DFT results

Crystal & Space group & experimental value & Method & V/N [A^3/atom] \\
\hline
rutile TaO$_2$ & - & TaO2 (I41/a): volume 11.31 Å³/atom (diffraction) & GGA-PBE & 12.0 \\
NbTiO4 & Pc & - & MACE-MPA-0 (machine-learned potential) & 10.3 \\